NeCaF2 (space group Fm-3m) was studied in r²SCAN, where its shear modulus of elasticity equals 37.5 GPa and its Young's modulus (Y) equals 97.8 GPa. PbCO3 (space group R3m) was studied in r²SCAN, where its computed bandgap energy equals 3.90 eV. When PbCO3 (Pnma) is measured, the band gap is 4.4 eV. Within r²SCAN, CuSrSi (space group P-6m2) is found to have a density of 4.39 g/cc, a cohesive energy (E_coh) of 3.83 eV per atom and a D(EF) of 0.50 per eV per atom. HfH2Br2 (space group P-4m2) was studied in optB86b-vdW, where its magnetization M equals 0.00 μ_B/atom. Within r2SCAN+rVV10, Sn3Bi2Se6 (space group C2/m) is found to have a volume of 28.9 Å³/atom. HfTi2S6 (space group C2/m) was studied in r2SCAN+D4, where its ΔHf equals -1.60 eV per atom. vacancy-ordered double perovskite Tl2ZrCl6 (space group Fm-3m) was studied in vdW-DF-cx, where its ΔHf equals -1.65 eV per atom. Within r2SCAN+rVV10, CdCN2 (space group R-3m) is found to have a frequency of the lowest-lying optic mode at the zone centre of 203 cm⁻¹ and a highest phonon frequency at Γ with the non-analytical term correction of 2222 cm⁻¹. Within r²SCAN, WNbKO6 (space group Cc) (remark: without LO-TO splitting) is found to have a highest phonon wavenumber at q = 0 (without LO–TO splitting) of 971 cm⁻¹. Within PBEsol, TcNbTi4 (space group C2/m) is found to have a ΔHf of -0.15 eV per atom. SnAlBaH (space group P3m1) was studied in an independent-particle absorption spectrum (r2SCAN, shifted to G0W0's gap), where its spread of the absorption onset energy E_onset between polarisations equals 0.00 eV, its theoretical maximum solar cell efficiency for a film 500 nm thick equals 18.0 %, its abs. coeff. (1064 nm) equals 0.00 per μm, its optical anisotropy Δn (1064 nm) equals 0.558, its real refractive index (1064 nm) equals 3.74 and its computed absorption onset relative to the band gap equals 0.51 eV. lithium monouranate (space group C2/m) was studied in HSE06, where its computed direct gap Eg^dir equals 3.95 eV. ullmannite-type NiSbSe was studied in r2SCAN+rVV10, where its volume equals 18.7 Å³/atom. In experiments on it, the volume is 18.79 Å³/atom (diffraction). CsAsS2O8 (space group P1) was studied in r2SCAN+rVV10, where its ΔHf equals -1.55 eV per atom. Sn2MgCaSr2 (space group P4_2/nmc) was studied in HSE06, where its computed direct gap Eg^dir equals 0.72 eV. Li2NiSb (space group F-43m) was studied in r²SCAN, where its computed bandgap energy equals 0.00 eV. Within an independent-particle absorption spectrum (r2SCAN+rVV10, shifted to HSE06's gap), GeTe (space group Cmc21) is found to have an optical anisotropy Δn (589 nm) of 3.196, a real refractive index (589 nm) of 3.67 and a computed absorption onset relative to the band gap of 0.17 eV. Experimentally, GeTe (R3m) has a refractive index of 6. Ag2Ba2O (space group Ibam) was studied in HSE06, where its density equals 5.18 g/cc. Within the Bethe-Salpeter equation (on r2SCAN's bands), SbS3F5 (space group C2) is found to have a S1 exciton binding energy (BSE) of 0.699 eV, an energy offset ΔE of the lowest optically bright exciton from the lowest singlet state of 0.000 meV, a first bright exciton's total oscillator strength of 0.12 per nm³ and an E(S1) − E(T1) of 2.9 meV. Within phonons alone in r2SCAN, at 300 K, ZrRu3C (space group Pm-3m) is found to have an electron λ_mfp (300 K, r2SCAN) of 19.7 nm. NbSr2O3N (space group Immm) was studied in a calculation of effective masses (r2SCAN on HSE06's structure, without spin-orbit coupling), where its ⟨mh*⟩ equals 0.38 m0, its electron DOS mass equals 1.02 m0, its lightest principal electron mass equals 0.15 m0, its interband spacing to the next-higher band at the electron band edge equals 1.16 eV, its valence-band DOS effective mass equals 1.02 m0 and its mh* along the lightest direction equals 0.15 m0. Within HSE06, LiSbSe2 (space group Fdd2) is found to have a volume of 23.6 Å³/atom. Within DD-r2SCANH with spin-orbit coupling, RbBr2 (space group C2/m) is found to have a computed bandgap energy of 4.04 eV. spinel CuTi2S4 (space group Fd-3m) was studied in PBEsol, quasi-harmonic to first order, where its orientationally averaged linear TEC α at T = 300 K (GGA-PBEsol) equals 9.1 ×10⁻⁶ K⁻¹, its mean linear CTE (300–1000 K, PBEsol) equals 10.2 ×10⁻⁶ K⁻¹, its Grüneisen γ (PBEsol, 300 K) equals 1.31 and its (∂P/∂T)_V at 300 K from PBEsol equals 2.86 MPa/K. Within an independent-particle absorption spectrum (r2SCAN+rVV10, shifted to HSE06's gap), Li3LuF6 (space group R3) (gap: HSE06, wavelength: 589, thickness: 500) is found to have an Abbe coefficient of 116.7. Within a learned potential, Reuss's bound at 300 K, on a structure that the potential relaxed and DFT didn't, Rh2MgCe (space group Fm-3m) is found to have a MLFF Reuss bound on the bulk modulus at T = 300 K of 111.6 GPa. BaPbSn4 (space group P6/mmm) was studied in PBEsol, where its ΔHf equals -0.36 eV per atom. ZrNi2Zn (space group Fm-3m) was studied in PBEsol, harmonic, where its softest optical mode frequency at q = 0 in GGA-PBEsol (negative if unstable) equals 129 cm⁻¹, its ω_max(Γ) (PBEsol, no NAC) equals 228 cm⁻¹, its lowest cell-doubling zone-boundary phonon frequency from PBEsol (imaginary frequencies given as negative) equals 52 cm⁻¹, its PBEsol minimum phonon frequency ω_min (negative if imaginary, otherwise set to 0) equals 0 cm⁻¹, its maximum phonon frequency (PBEsol) equals 228 cm⁻¹ and its average phonon frequency (PBEsol) equals 154 cm⁻¹. lead monoxide (space group C2/c) was studied in r2SCAN+rVV10, where its volume equals 18.9 Å³/atom. In experiments on PbO (P4/nmm), the volume is 19.88 Å³/atom (300 K, diffraction). Within G0W0 from r2SCAN (with r2SCAN's spin-orbit coupling added), TlCsI2 (space group P4/mmm) is found to have a computed Eg^dir (G0W0+SOC) of 4.25 eV and a computed Eg,dir − Eg (G0W0+SOC) of 0.37 eV. SnRe3As6 (space group R-3m) was studied in HSE06, where its computed direct gap Eg^dir equals 0.91 eV and its bandgap calculated with spin–orbit coupling (SOC) equals 0.93 eV. Within r²SCAN, Nb3SbS6 (space group P-62m) is found to have a magnetization M of 0.00 μ_B/atom.